Simulation summary

According to PET-OMat-S (machine-learned potential), Bi1 Sn1 (No. 166) has a cell volume per atom of 30.1 Å³/atom.
At the DFT (PBE) level, ordered PtSSe0.5Te0.5 (No. 156) (remark: doubtful: it includes the strain energy of another functional's geometry) shows a heat of formation of 0.08 eV atom⁻¹.
According to DFT (PBEsol), ordered LiCl0.8Br0.2 (No. 139) (at 8 gigapascals) has a calculated minimum direct band gap of 6.045 eV.
At the PET-OMat-S (machine-learned potential) level, CoNiAl2 (Cmmm) (+1% biaxial strain in the (001) plane, other dimensions held) shows an E(ε) − E(0) of 2.518 meV per atom and a mean biaxial stress (tension positive) of 3.327 GPa.
Experiment gives Ta2O5 (phase not stated) a shear modulus of 58 GPa (effective C44 of textured sputtered film, surface acoustic waves), a Young's modulus of 119 GPa (film, e-beam deposited on Co-Cr substrate), a Poisson's ratio of 0.29 (film), a longitudinal speed of sound of 4.8 km/s (textured polycrystalline sputtered film) and a transverse speed of sound of 2.6 km/s (textured polycrystalline sputtered film). At the PET-OMAD-S (machine-learned potential) level, Ta2O5 (ditantalum pentoxide) (No. 59) (remark: doubtful) shows a Hill-averaged shear modulus GH of 68.29 GPa, a Hill Young's modulus EH of 185.7 GPa, a Poisson's ratio (Hill) of 0.360, a longitudinal wave speed cL in a polycrystal of 6.400 km/s, a vt (polycrystal) of 2.996 km/s and a θD^el of 418.9 K.
According to r2SCAN meta-GGA, Li2NbSe2 (Fmm2) has a cell volume per atom of 20.7 Å³/atom.
According to DFT (PBEsol), Bi1 Li1 Mg1 (No. 129) (remark: without LO-TO splitting) has a highest phonon wavenumber at q = 0 (without LO–TO splitting) of 331 cm-1.
According to PET-OMAD-S (machine-learned potential), YSc4In2N7 (R3m) (-2% biaxial strain in the (11-20) plane) has an E(ε) − E(0) of 12.45 meV per atom and a mean biaxial stress (tension positive) of -8.504 GPa.
According to DFT (PBE), C1 Ga1 Ru3 (No. 221) has an average DOS within approximately ±0.2 eV of the Fermi level of 0.965 states/eV per atom, a Hill-averaged shear modulus GH of 124.5 GPa, a Hill Young's modulus EH of 319.9 GPa, an elastic stiffness constant C11 of 490.2 GPa, an elastic stiffness constant C12 of 126.2 GPa and an elastic stiffness constant C44 of 96.16 GPa.
When unstrained Mn3 Sn1 (P63/mmc) is measured, the ordered moment is 3 μB (for Mn, by neutron diffraction). According to DFT (PBE), Mn3 Sn1 (No. 194) (under biaxial strain of -0.5% in the (0001) plane) has a largest on-site spin moment of 1.806 Bohr magnetons.
At the DFT (PBEsol) level, Mg2TiZrO6 (R3) shows a heat of formation of -3.11 eV atom⁻¹.
According to r2SCAN meta-GGA, Cu2 Ni1 S3 (No. 187) (with the lattice vectors of Cu2NiSe3) has an average DOS within approximately ±0.4 eV of the Fermi level of 0.488 states/eV per atom, a DOS spin polarization near EF of -34.00 % and a largest on-site spin moment of 1.213 Bohr magnetons.